Calculated properties

| formula | symmetry | case | method | volume [Å³ per atom] | measured |
|---|---|---|---|---|---|
| pyroxene-type BiGaO3 | - | under biaxial strain of -0.75% in the (010) plane | PET-OMAD-S (machine-learned potential) | 13.7 | - |
| trigonal ZrSn2O6 | P-31m | - | LDA+U | 12.1 | - |
| tetragonal Au2AgPdIn2 | P-4m2 | - | r2SCAN+rVV10 | 20.9 | - |
| A15 V3Au | Pm-3n | +1.2% biaxial strain in the (001) plane | DFT-r2SCAN | 14.4 | unstrained V3Au (Pm-3m): volume = 15.57 Å³/atom (diffraction) |